DFT results

Na3CuTe2 in Pnma | hybrid DFT (HSE06) | calculated E<sub>g</sub> (direct) 1.66 eV
Ba2Pd in Pnma | r2SCAN+rVV10, from the Fermi surface | average plasma frequency 2.15 eV
aragonite (calcium carbonate) | hybrid DFT (HSE06) | total magnetic moment per atom 0.0 μB per atom
CaAl4O7 in C2/c | DFT (r2SCAN) | κ<sub>L</sub> along a at 600 K (BTE, r2SCAN) 4.66 W m-1 K-1 | lattice thermal cond. κ<sub>latt</sub> ∥ b (T = 600 K, r2SCAN, Boltzmann eq.) 4.24 W m-1 K-1 | phonon thermal conductivity along the c axis at 600 K from r2SCAN Boltzmann transport calculations 6.32 W m-1 K-1 | κ-weighted median phonon MFP (r2SCAN, BTE, 600 K) 13.9 nm | lattice contribution to the thermal conductivity at 600 K (directional average, single isotope per element, r2SCAN + BTE) 5.14 W m-1 K-1 | fractional four-phonon contribution to the inverse lifetime of heat-carrying phonons at 600 K from Boltzmann transport theory at the r2SCAN level 12.9 %
intermetallic Sc<sub>4</sub>Zn in I4/mmm | DFT (r2SCAN) | modulus of rigidity (G) 37 GPa | E-modulus 93 GPa
cristobalite-like boron phosphate | DFT (r2SCAN) | ε<sub>∞</sub> (r2SCAN) 2.53 [observed: electronic permittivity = 2.7 (tetragonal I-4, single crystal, in the basal plane, 300 K, FTIR reflectivity)]
BiAlO3 in Pcca | hybrid DFT (HSE06) | total magnetic moment per atom 0.0 μB per atom
Si<sub>3</sub>As<sub>2</sub>O<sub>9</sub> in P6<sub>3</sub>/m | HSE06+D3 | calculated energy band gap 6.5 eV
gallium aluminum phosphide GaAl<sub>2</sub>P<sub>3</sub> in P3m1, (11-20) face | DFT (r2SCAN) | ionization potential (IP) 5.8 eV
intermetallic HfNiBi in F-43m | DFT (r2SCAN) | density 12.35 g/cm3 | formation energy ΔE<sub>cp</sub> relative to the most competing phases 158 meV per atom | energy of cohesion 4.67 eV per atom | density of states at the Fermi energy 0.56 per eV per atom
sodium gold telluride NaAuTe in P6<sub>3</sub>/mmc | r2SCAN+rVV10 | density 7.49 g/cm3 | formation energy ΔE<sub>cp</sub> relative to the most competing phases 15 meV per atom | energy of cohesion 3.04 eV per atom | density of states at the Fermi energy 0.03 per eV per atom
Mg2ZrSn in Fm-3m | DFT (r2SCAN) | site magnetic moment (max.) 1.10 μB | magnetization 0.25 T | Fermi-level spin polarization magnitude 44 % | energy advantage of parallel spin alignment over the best alternative arrangement 36 meV per magnetic atom
intermetallic Mn<sub>3</sub>Pt<sub>5</sub> in Cmmm | DFT (r2SCAN) | ⟨ε<sub>2</sub>^inter⟩ (λ = 800–2500 nm) 32.6 | volume-normalized absorption cross-section of a small spherical particle in water, averaged over λ = 700–1350 nm 4.5 μm² per μm³ | volume-normalized absorption cross-section of a small spherical particle in water, averaged over λ = 400–700 nm 9.0 μm² per μm³
thorium nitride fluoride in R-3m | DFT (r2SCAN) | average volume per atom 16 Å^3/atom
MoSi2-type Ti<sub>2</sub>Zn | phonons alone in PBEsol, at 300 K | electron MFP at room temperature 2.4 nm
SnHgAg2Te4 in I-42m, no. 121 | DFT (r2SCAN) | average volume per atom 34 Å^3/atom
gadolinium copper oxide Gd<sub>3</sub>CuO<sub>6</sub> in P-1 | r2SCAN+U | enthalpy of formation -3.0 eV per atom
iron(II) oxide in C2/c | derived from displacements and Berry phases for the dielectric response (r2SCAN+U) | average frequency of the IR-active modes 285 cm⁻¹
silver tin phosphide Ag<sub>3</sub>SnP<sub>7</sub> in P2<sub>1</sub>/m | DD-r2SCANH with spin-orbit coupling | minimum direct energy gap less the fundamental gap with the dielectric-dependent hybrid DD-r²SCANH 0.12 eV
BiSbTe<sub>3</sub> in P2<sub>1</sub>/m | r2SCAN+rVV10 | bulk modulus B 29 GPa
Mg2CdZn2Te5 in C2 | hybrid DFT (HSE06) | average volume per atom 32 Å^3/atom
intermetallic Sc<sub>2</sub>Cu<sub>5</sub>Al<sub>5</sub> in Pmmm | r2SCAN, with independent particles | film extinction coefficient at 365 nm 3.00 | film RI at 365 nm 2.64
Sc2PdCu2 in I4/mmm | DFT (r2SCAN) | average volume per atom 16 Å^3/atom
intermetallic La<sub>6</sub>FeSn<sub>2</sub> in P-62m, wavelength: 633, thickness: 10 | r2SCAN, from the optical spectrum | conduction-electron plasma energy 1.64 eV
sodium holmium selenide NaHoSe<sub>2</sub> in R-3m, temperature: 300, grain: 20 | DFT (r2SCAN) | lattice contribution to the thermal conductivity at room temperature, maximized over direction (Boltzmann equation, r2SCAN functional) 4.32 W m-1 K-1 | lattice contribution to the thermal conductivity at room temperature (directional average, single isotope per element, r2SCAN + BTE) 3.39 W m-1 K-1 | fractional four-phonon contribution to the inverse lifetime of heat-carrying phonons at room temperature from Boltzmann transport theory at the r2SCAN level 12.3 % | κ-weighted median phonon MFP (r2SCAN, BTE, 300 K) 17.3 nm | κ<sub>L</sub> along a at room temperature (BTE, r2SCAN) 4.32 W m-1 K-1 | lattice thermal cond. κ<sub>latt</sub> ∥ b (T = 300 K, r2SCAN, Boltzmann eq.) 4.32 W m-1 K-1
zirconium titanium nitride ZrTi<sub>3</sub>N in Pm-3m, (100) face | DFT (r2SCAN) | surface energy σ 1.7 J/m^2
mercury zinc telluride HgZn<sub>2</sub>Te<sub>3</sub> in Cc | r2SCAN+rVV10 | lattice contribution to the thermal conductivity at room temperature, maximized over direction (Boltzmann equation, r2SCAN functional) 1.87 W m-1 K-1
scandium iridium oxide Sc<sub>3</sub>IrO in Cmcm | DFT (r2SCAN) | second-largest principal plasma energy ħω_p as a fraction of the largest 0.95 | solar absorptance of a flat surface 50 % | light transmittance τ<sub>v</sub> of a layer of thickness 10 nm under daylight illumination 38 % | plasmonic quality factor −ε<sub>1</sub>/ε<sub>2</sub> at 633 nm 0.06 | reflectance at 633 nm 48 % | reflectance difference between polarizations at 633 nm 20 points
titanium beryllium nitride Ti<sub>4</sub>BeN<sub>2</sub> in Cmcm | DFT (r2SCAN) | density 4.68 g/cm3 | formation energy ΔE<sub>cp</sub> relative to the most competing phases -6 meV per atom | energy of cohesion 5.87 eV per atom | density of states at the Fermi energy 0.37 per eV per atom
AgCd<sub>2</sub>AlSe<sub>2</sub>S<sub>2</sub> in Cm | hybrid DFT (HSE06) | calculated E<sub>g</sub> (direct) 1.57 eV
In2AsP in I-42d | strained cells' stresses (r2SCAN+rVV10) | P-wave modulus M as provided to AMSET 107 GPa
niobium boride Nb<sub>2</sub>B<sub>3</sub> in Cmcm, (010) face | DFT (r2SCAN) | work function φ 4.0 eV